Calculated properties

When MoTe2 (P63/mmc) is measured, the band gap is 1.0 eV (single crystal, resistivity versus temperature). When 2H-MoTe2 (P63/mmc) is calculated with HSE06 with spin-orbit coupling, the calculated E_gap is 1.1 eV.

When CuSeCN (P63mc) is calculated with r²SCAN+rVV10, the net magnetization is 0.0 μB/atom.

We ran DFT (r2SCAN) on CdICl (Pna21, No. 33) and found that its atomic volume is 38 Å³ per atom.

We ran a relaxation time of 10 fs in r²SCAN with spin-orbit coupling on Na3VS4 (I-43m) (temperature: 600, doping: 21) and found that its (S²σ)_max for electron doping (CRTA, τ = 10 fs, T = 600 K) is 22.9 μW/(cm K²) and its p-type power factor maximised over carrier concentration at 600 K for a 10 fs scattering time is 35.0 μW/(cm K²).

When Li2In3 (P4/nmm) is calculated with DFT (r2SCAN), the solar-weighted absorptance of a planar surface is 19 %, the plasmonic figure of merit −ε′/ε″ at 532 nm is 1.44, the reflectance (532 nm) is 79 %, the visible light transmittance of a film 10 nm thick is 18 %, the polarization contrast in reflectance at 532 nm is 14 points and the second-highest principal plasma energy divided by the highest is 1.

When Ca3MgNb2O9 (P3c1) is calculated with DFT (r2SCAN), the atomic volume is 12 Å³ per atom.

Measurements on SiC (R3m) find a volume of 10.33 Å³/atom (diffraction). We ran r²SCAN+rVV10 on SiC (Amm2, No. 38) and found that its atomic volume is 14 Å³ per atom.

We ran DFT (PBEsol) on SrAu2Si2 (I4/mmm, No. 139) and found that its E_f is -0.5 eV per atom.

We ran DFT (r2SCAN) on Pb3Ti2O7 (Imm2, No. 44) and found that its electron effective mass is 2.30 mₑ.

In experiments on BN (F-43m), the bulk modulus is 401 GPa (cubic, polycrystal, 298 K). When BN (F-43m, No. 216) is calculated with DFT (r2SCAN), the K0 is 392 GPa.

In the lab, Na2BeCl4 (phase not stated) shows a formation enthalpy of -1324.2 kJ/mol (298 K). We ran DFT (r2SCAN) on Na2BeCl4 (Pmn21) and found that its E_f is -1.9 eV per atom.

We ran r²SCAN+rVV10 on Rb3Ag3Sn14Sb6 (Pm-3, No. 200) and found that its atomic volume is 34 Å³ per atom.

When K6ZnS4 (P63mc, No. 186) is calculated with r²SCAN+rVV10, the atomic volume is 28 Å³ per atom.

When double perovskite Ba2CaWO6 (Fm-3m, No. 225) (carriers: both) is calculated with a calculation of masses (PBEsol's bands fitted to HSE06's, with spin-orbit coupling only for holes), the valence band complexity factor Nv*K* from HSE06 is 4.7, the assured HSE06 complexity factor for holes is 4.7 and the minimum same-k energy spacing between the topmost valence band and the next near the valence band maximum in HSE06 is 0.00 eV.

We ran DFT (r2SCAN) on NaBi(CO3)2 (R-3, No. 148) and found that its r2SCAN electronic dielectric constant is 3.32.

We ran hybrid DFT (HSE06) on Na5(HPO4)(PO4) (Cm, No. 8) and found that its calculated E_gap is 5.6 eV.

We ran DFT (r2SCAN) on BaP4S (P21/m, No. 11) and found that its E_f is -0.6 eV per atom.

When Cs2Tl2V2O7 (R-3m, No. 166) is calculated with r²SCAN, averaged at 300 K, the ⟨mh*⟩ is 0.99 mₑ.

We ran hybrid DFT (HSE06) on CoVO4 (Cmmm, No. 65) and found that its atomic volume is 9 Å³ per atom.

When Y2Se2S (Cmcm, No. 63) is calculated with r²SCAN+rVV10, the net magnetization is 0.0 μB/atom.

We ran an optimally tuned hybrid with spin-orbit coupling on Rb3Au3As2 (R-3m, No. 166) and found that its calculated E_gap is 1.8 eV.

We ran DFT (r2SCAN) on YCo2Si2 (I4/mmm, No. 139) and found that its electrical resistivity of a square nanowire 8 nm wide at room temperature (r2SCAN) is 17.4 micro-ohm cm.

When KScS2 (R-3m, No. 166) is calculated with DFT (r2SCAN), the electronic dielectric constant is 5.10, the frequency of the lowest-lying optical mode is 117 cm^-1, the highest optical phonon frequency for q → 0 including the nonanalytic term is 374 cm^-1, the greatest of the three principal refractive indices is 2.37 and the max. principal BEC of Sc is 4.36 e.

When LaRh2Sb2 (P4/nmm, No. 129) is calculated with DFT (r2SCAN), the atomic volume is 22 Å³ per atom.